1. AgBiOSe (P4/nmm), under biaxial strain of +3% in the (110) plane, other dimensions fixed: DFT (r2SCAN) (remark: without LO-TO splitting) highest-frequency Γ mode without LO–TO splitting 391 cm-1
2. CdSnGeZnO4 (Pm): DSH theoretical E_gap 1.9 eV
3. cubic spinel CdIn2O4: DFT (PBEsol) (remark: doubtful) one-third of the trace of the high-frequency dielectric tensor 5.063, long-wavelength index of refraction (isotropic average) 2.250
4. AgHg2InS4 (I-42m), uniaxially strained by +1% along [001]: DFT (r2SCAN) theoretical E_gap 0.3 eV
5. In2Ga3As4Sb (R3m), +1% biaxial strain in the (0001) plane: SG4 theoretical E_gap 0.0 eV
6. Ca3N2 (P-3m1): DFT (PBEsol) (remark: without LO-TO splitting) highest-frequency Γ mode without LO–TO splitting 410 cm-1
7. Ga2AlN2As (P3m1), at 6 GPa: SG4 volume per atom 14 Å³/atom
8. rutile-type ZrO2 (P42/mnm), at 4 GPa: SCAN volume per atom 13 Å³/atom; vs lab value: ZrO2 (P21/c) at ambient pressure: volume 11.88 Å³/atom (diffraction)
9. YPt2Al3 (P6/mmm): PET-OMAD-S (machine-learned potential) formation energy -1.0 eV atom⁻¹
10. PdRh2 (I4/mmm): PET-OMat-S (machine-learned potential) bulk modulus B 210 GPa
11. cuprite (Cu2O), under 4 GPa pressure: DFT (r2SCAN) volume per atom 12 Å³/atom; vs lab value: Cu2O (Pn-3m) at ambient pressure: volume 12.97 Å³/atom (diffraction)
12. Sr4MgAg (P4/mmm): r2SCAN+SOC density of electronic states g(E) within roughly 0.2 eV on either side of the Fermi level 1.032 states/eV per atom
13. CaCo2SiSb (I4mm): HISS volume per atom 17 Å³/atom
14. CsAgPbF6 (P312): r2SCAN+SOC formation energy -2.1 eV atom⁻¹
15. GaBAsSb (P3m1): PET-MAD-S 1.6 (machine-learned potential) elastic stiffness c44 42.72 GPa, ν_VRH 0.242, empirically estimated Vickers hardness 7.083 GPa, polycrystalline longitudinal sound velocity 4.963 km s⁻¹, transverse acoustic velocity vT in polycrystalline form 2.894 km s⁻¹, Debye temperature from elastic wave velocities 348.9 K
16. In2MnCdF6 (Fm-3m): hybrid DFT (HSE06) (remark: not the ground state) formation energy -2.2 eV atom⁻¹
17. Cd2PbZnSTe3 (Amm2), cell parameters taken from Cd2HgZnSTe3: DFT (r2SCAN) lowest zone-center optical phonon frequency (negative if imaginary) -32.50 cm-1
18. Ni3PdZn4As4 (P-43m): MACE-MPA-0 (machine-learned potential) formation energy -0.2 eV atom⁻¹
19. berndtite (SnS2) (P-3m1), +4.5% shear deformation between [11-20] and [1-100]: r2SCAN+D3(BJ) elastic strain energy 7.308 meV per atom, shearing stress 2.263 GPa
20. MgZn2Se3 (Cmc21): r2SCAN+D3(BJ) (remark: doubtful: it includes the strain energy of another functional's geometry) formation energy -1.0 eV atom⁻¹
21. Y2AgAuTe (P-6m2), under 1.5 GPa pressure: hybrid DFT (HSE06) density of electronic states g(E) within roughly 0.2 eV on either side of the Fermi level 0.760 states/eV per atom
22. RbNa2CuO2 (I4/mmm): DFT (r2SCAN) (remark: doubtful) hole effective mass mh* harmonically averaged over directions 2.728 m0
23. Ag2GeSSe2 (Cmc21): PET-OMat-S (machine-learned potential) (remark: without LO-TO splitting) highest-frequency Γ mode without LO–TO splitting 310 cm-1
24. Sc4AuGa3 (P4/mmm): HSEsol volume per atom 19 Å³/atom
25. Cs2AgRhCl6 (Fm-3m): DFT (r2SCAN) hole effective mass mh* harmonically averaged over directions 3.200 m0
26. Au3In (Pm-3m), cell parameters taken from Pd3In: DFT (LDA) density of electronic states g(E) within roughly 0.2 eV on either side of the Fermi level 0.279 states/eV per atom, Fermi velocity averaged over the Fermi surface 12.36 10⁵ m/s
27. cubic double perovskite Ba2ScTaO6: hybrid DFT (HSE06) theoretical E_gap 4.7 eV; vs lab value: band gap 4.66 eV (powder, diffuse reflectance)
28. LaBiO4 (C2/c): hybrid DFT (HSE06) theoretical E_gap 2.5 eV
29. LiAlS2 (I-42d): PET-OMAD-S (machine-learned potential) bulk modulus B 46 GPa
30. TiAl2Si (I-4m2), cell parameters taken from ZrAl2Si: DFT (r2SCAN) (remark: doubtful) phonon contribution to the basal-plane electrical resistivity at 300 K 48.71 uOhm cm, phonon-limited resistivity along the c axis at 300 K 115.1 uOhm cm, λe-ph 0.230, electronic MFP λe (T = 300 K) 9.342 nm
31. HfTe2 (P63mc), at 3 GPa: r2SCAN+D3(BJ) volumetric strain -8.617 %
32. Sc3Co2Sn (P4/mmm): PBEsol+DMFT largest persistent d-electron local moment in the paramagnet 0.221 μB, largest equal-time local magnetic moment of any d shell 1.412 μB, effective mass enhancement 1.329